DFT results

HSE predicts that K4MgCl6 (R-3c) has a theoretical band gap of 6.38 eV. r2SCAN+rVV10 gives La5AgSe8 (lanthanum silver selenide) (I-4, No. 82) an energy of formation of -2.10 eV/atom. r²SCAN predicts that a (100) slab of BaLaCuO2(BO3) (P4bm, No. 100) (remark: may be polar) has a surface energy of 1.64 J/m2. r2SCAN+U gives gamma-Ti3O5 a volume of 10.9 Å³/atom. In experiments on it, the volume is 10.68 Å³/atom (300 K, diffraction). r2SCANh predicts that LaSc15W16N48 (lanthanum scandium tungsten nitride) (R3, No. 146) has a volume of 11.6 Å³/atom. r²SCAN predicts that UOs2Si2 (uranium osmium silicide) (I4/mmm, No. 139) has a volume of 16.7 Å³/atom. r²SCAN gives SmSF (P4/nmm, No. 129) a depth of the self-trapped hole's level of 0.58 eV and a hole self-trapping energy of 0.03 eV. r²SCAN gives a (20-21) slab of intermetallic NdPt3Ga2 (P6/mmm, No. 191) a work function of 4.09 eV. a hydrogen-like model (on r2SCAN's band mass) gives aluminum at an interstitial site in In2SnO5 (indium tin oxide) (Pnma, No. 62) (remark: a hydrogen-like estimate) a defect's donor level, below the conduction-band bottom of 0.01 eV and a defect's deepest level, from the nearer band edge of 0.09 eV. r²SCAN predicts that aluminum at an interstitial site in Zr6N (zirconium nitride) (P-31m, No. 162) (remark: with the framework broken) has a binding energy of one added Al atom of -1.45 eV. r2SCAN+rVV10 gives Cs2WO4 (C2/m) an energy of formation of -2.40 eV/atom. r2SCAN+rVV10 predicts that KIn2Sb2 (P63/mmc) has a density of 4.83 g/cm³, an energy above competing phases of 64 meV/atom, a cohesive energy of 2.68 eV/atom and a states at Fermi level of 0.28 per eV per atom. r²SCAN gives Dy3Fe2B2N3 (I4/mmm, No. 139) (NM calculation) an energy of formation of -1.20 eV/atom. r2SCAN+rVV10 predicts that SnH3CPO3 (P2_1/c, No. 14) has a bulk modulus of 18 GPa. r2SCAN+rVV10 gives a (010) slab of Ge2SeS (Pmc2_1, No. 26) a surface energy of 0.33 J/m2. r2SCAN+rVV10 gives intermetallic Ca2LaZn (I4/mmm, No. 139) a theoretical band gap of 0.00 eV.